With r2SCAN with HSE06 band edges, we obtain for Ni on Ga's site in InGa3N4 (P3m1) (site 1b at 1/3 2/3 0.26, in equilibrium with the phases into which the crystal would decompose) (remark: further charges may be stable) a formation energy with Fermi level at valence band top (charge +1) of 2.93 eV, a formation energy with Fermi level at valence band top (charge 0) of 2.37 eV and a formation energy with Fermi level at valence band top (charge -1) of 3.75 eV.
With r2SCAN+rVV10, we obtain for an excess electron self-trapped as a small polaron in Cu2CdGeTe3S (Cm, No. 8) (remark: no self-trapped carrier was found) a trapping energy of 0.00 eV.
Calculations on the (100) surface of Sr2Pt4Al3Sn (P-4m2) (ending in SrPt2AlSn over SrPt2Al2) with DFT (r2SCAN) yield a work function of 3.9 eV.
With r2SCAN+rVV10 with HSE06 band edges, we obtain for a N_S center in 4H-SnS2 (P6_3mc, No. 186) (site 2b at 1/3 2/3 0.38) a transition level above valence band (+3/+1) of 0.79 eV, a transition level below conduction band (+3/+1) of 1.37 eV, a transition level above valence band (+1/0) of 0.96 eV, a transition level below conduction band (+1/0) of 1.19 eV, a transition level above valence band (0/-1) of 1.37 eV and a transition level below conduction band (0/-1) of 0.78 eV.
Calculations on the cubic perovskite RbCdF3(110) surface (half a layer of F termination above RbCdF, from the bulk band edges) with DFT (r2SCAN) yield an electron affinity of 3.6 eV.
With DFT (r2SCAN), we obtain for the Ca3Ru2O7(010) surface (P2/c, No. 13) (2 O termination above 2 O and 2 Ca) a surface energy of 1.2 J/m².
With DD-RSH-CAM, we obtain for a Vac_O center in SrLaInO4 (Pca2_1, No. 29) (site 4a at 0.03 0.46 0.78) (remark: further charges may be stable) a transition level above valence band (+2/+1) of 3.38 eV, a transition level below conduction band (+2/+1) of 2.13 eV, a transition level above valence band (+1/0) of 3.67 eV and a transition level below conduction band (+1/0) of 1.85 eV.
With r2SCAN+rVV10, we obtain for cinnabar (HgS) (P3_221, No. 154) a calculated band gap of 1.6 eV. When HgS (P3221) is measured, the band gap is 2.0 eV.
With DFT (r2SCAN), we obtain for the Pd3Se2(10-11) surface (R32, No. 155) (PdSe termination above Pd) a work function of 4.9 eV.
Calculations on the B2 YIn(100) surface (Y termination above In and, on the other side, In termination above Y) with DFT (r2SCAN) yield a mean surface energy of 1.23 J/m² and a mean tensile surface stress averaged over directions of 0.8 N/m.
Calculations on the MoCo3Al2(100) surface (P4/mmm, No. 123) (3 Co termination above MoAl2 and, on the other side, MoAl2 termination above 3 Co) with DFT (r2SCAN) yield a mean surface energy of 2.95 J/m² and a mean tensile surface stress averaged over directions of 2.7 N/m.
Calculations on a Vac_S center in LaAgOS (P4/nmm, No. 129) with DD-RSH-CAM (remark: further charges may be stable; The perfect crystal gains by a distortion that a defect or a carrier set off in another calculation, so it is probably unstable at 0 K, and these numbers are for the undistorted form) yield a transition level above valence band (+2/+1) of 1.14 eV, a transition level below conduction band (+2/+1) of 1.68 eV, a transition level above valence band (+1/0) of 1.19 eV and a transition level below conduction band (+1/0) of 1.63 eV.